Computed values

* A-La2O3: MACE-MPA-0+D3(BJ) (machine-learned potential) volume per atom 16 Å³/atom [measured: La2O3 (Ia-3): volume 18.62 Å³/atom (diffraction)]
* In2Al4N5As in Cm, no. 8: DFT-PBEsol volume per atom 14 Å³/atom
* Zr4CN3 in Pm, no. 6: DFT-PBEsol volume per atom 14 Å³/atom
* BaSrCdB2O6 in Cm, no. 8: SevenNet-0 (machine-learned potential) volume per atom 14 Å³/atom
* BaSrLaHfO6 in Cm, no. 8: MACE-MPA-0 (machine-learned potential) volume per atom 17 Å³/atom
* ZrS3 in P2_1/m, no. 11: PET-OMat-S+D3(BJ) (machine-learned potential) volume per atom 20 Å³/atom
* ZnSc4P4S in R3m, no. 160: hybrid DFT (HSE06) volume per atom 25 Å³/atom
* V2C in R-3m, no. 166: DFT-PBEsol volume per atom 11 Å³/atom [measured: V2C (Pbcn): volume 10.99 Å³/atom (diffraction)]
* MgCdZn2Te4 in R3m, no. 160: MACE-MPA-0 (machine-learned potential) volume per atom 33 Å³/atom
* HfRuFeGe in F-43m: vdW-DF2 volume per atom 15 Å³/atom
* Sr2MgAlIn2 in Cm, no. 8: HSEsol+SOC volume per atom 28 Å³/atom
* BaGaH5 in F-43m, no. 216: hybrid DFT (HSE06) volume per atom 12 Å³/atom